monoclinic NiCo₈Ir₂ (C2/m, #12) | hybrid DFT (HSE06) | net magnetization: 1.7 μB per atom
Co5Ga3 (Cmmm) | optB88-vdW | net magnetization: 0.5 μB per atom
tetragonal Fe₃MoTa₄ (I4/mmm, #139) | DFT (r2SCAN) | net magnetization: 0.3 μB per atom
MnFe3Co2Ni2 (Amm2), at 15 GPa | optPBE-vdW | net magnetization: 1.0 μB per atom
tetragonal CoMn₂Ge (P4/mmm, #123), (001) plane strained biaxially by -1.5% | HSE12 (remark: doubtful: it relaxed to a cell whose proportions differ from the given one's by over 8%) | net magnetization: 2.6 μB per atom; vs measured: unstrained CoMn2Ge (F-43m): saturation moment per atom = 0.7475 μB (polycrystal, 5 K, SQUID)
cubic NiMoNb₂ (Fm3̄m, #225), lattice parameters set to Nb₂MoRu values | DFT (r2SCAN) (remark: doubtful: the cells may be in different spin or electronic states, so their differences needn't come from the stated change) | net magnetization: 0.3 μB per atom
monoclinic Mn₂Pt₃Co₄ (C2/m, #12), (001) plane strained biaxially by -1.2% | DFT (r2SCAN) | net magnetization: 1.8 μB per atom
VPbO2 (R-3m) | DFT-LDA | net magnetization: 0.4 μB per atom
tetragonal In₃NiMn₂ (P4/mmm, #123), +3% equibiaxial strain in (110), other strain components zero | DFT (PBEsol) | net magnetization: 1.1 μB per atom
monoclinic V₂WO₆ (C2, #5), AFM, alternating (110) planes | DFT (PBEsol) | net magnetization: 0.0 μB per atom
cubic MnAl (manganese aluminum) (Pm3̄m, #221), +2.4% equibiaxial strain in (001), other strain components zero | DFT (PBEsol) | net magnetization: 0.9 μB per atom
monoclinic C₄H₁₄F₂CoN₂O₆ (P2₁/c, #14) | DFT (PBEsol) | net magnetization: 0.1 μB per atom
KVHFCl2 (Pmmm) | TASK | net magnetization: 0.3 μB per atom
Hf2VAl (P4/mmm), on the lattice of Hf2VIn | DFT-LDA | net magnetization: 0.1 μB per atom
SrMnZnAs (P4/nmm) | DFT (r2SCAN) | net magnetization: 0.5 μB per atom
tetragonal NiCu₅Cr₂ (I4/mmm, #139) | hybrid DFT (HSE06) | net magnetization: 1.2 μB per atom
tetragonal PdCo₂Fe₉ (P4/mmm, #123) | DFT (PBEsol) | net magnetization: 2.2 μB per atom
La2FeRhO6 (R-3) | SOGGA | net magnetization: 0.5 μB per atom
tetragonal InNi₂Pd (P4/mmm, #123), (001) plane strained biaxially by +2% | DFT (r2SCAN) | net magnetization: 0.2 μB per atom
orthorhombic Fe₂MnB₄ (Immm, #71) | hybrid DFT (HSE06) | net magnetization: 1.0 μB per atom
orthorhombic Ga₅AlCu₂Gd₂ (Amm2, #38) | DFT (PBEsol) | net magnetization: 1.4 μB per atom
monoclinic VPt₂S₆ (C2/m, #12), lattice parameters set to Pt₂TaS₆ values | DFT-LDA | net magnetization: 0.1 μB per atom
monoclinic MnNaKCl₆ (C2, #5), FM configuration | DFT (PBEsol) | net magnetization: 0.3 μB per atom
monoclinic HfCrCN (P2₁/c, #14) | AM05 | net magnetization: 0.6 μB per atom